Calculated properties

According to HSE06@PBE, In2GaP2As [#44] has a calculated band gap of 0.98 eV. According to DFT-PBEsol, the (100) face of SnCuO2 [#129] (7.7 Å thick film) has a mean distance to the nearest neighbour of 2.014 Å, a distance between the film's outermost nuclei of 5.949 Å and a shortest distance between two atoms of 1.872 Å. Measurements on bulk MoTe2 (P63/mmc) find a smallest direct gap of 1.03 eV (room-temperature photoluminescence). At the HSE06@PBE level, a two-dimensional crystal of alpha-MoTe2 (layer count 2) shows a calculated smallest direct gap of 1.510 eV. According to DFT-PBEsol, a (11-20) film of ScAlN2 (about 9 Å thick ({110} on the underlying cubic axes), with B for the outermost Al) has an electron affinity of 2.92 eV. Measurements on Al0.25Ga0.75N (alloy) find an optical gap of 4.2 eV (film, nanostructure, 10 K, approximate absorption edge, waveguide layer in GaN quantum dot heterostructure, photoluminescence excitation). At the DFT-PBE level, a C atom occupying a N lattice site (site 4 of 4) in AlGa3N4 [#156] (1 out of 16) shows a calculated widest gap near the Fermi level of 1.960 eV and a calculated gap between filled and empty levels of 0.000 eV. According to PBEsol0, a Ga atom occupying a Tl lattice site in antiperovskite Y3TlC (1 out of 8) has a calculated widest gap near the Fermi level of 1.009 eV and a calculated gap between filled and empty levels of 1.009 eV. At the DFT-PBEsol level, the (010) surface of TiAl [C2/m] (13.2 Å film) shows a density of states within about 0.2 eV of the Fermi level of 0.742 states/eV per atom. At the MACE-MPA-0 (machine-learned potential) level, the (010) face of RhCo2 [#71] (9.0 Å thick film) shows a surface energy of 2.37 J/m2. According to MACE-MPA-0 (machine-learned potential), the (010) face of Na2SO4-V (4.9 Å thick film) has a surface energy of 0.33 J/m2. At the MS2 level, a Mo atom occupying a vanadium lattice site in Ti3V2Si3 [#193] (1 out of 8) (remark: doubtful: it includes the strain energy of another functional's geometry) shows a substitution energy of 0.35 eV. At the DFT-PBEsol level, a two-dimensional crystal of SnPtSSe3 [#6] (layer count 4) (remark: doubtful) shows an ionization energy of 4.80 eV. At the DFT (LDA) level, CdO [Fm-3m] (remark: doubtful) shows a density of states within about 0.2 eV of the Fermi level of 0.045 states/eV per atom.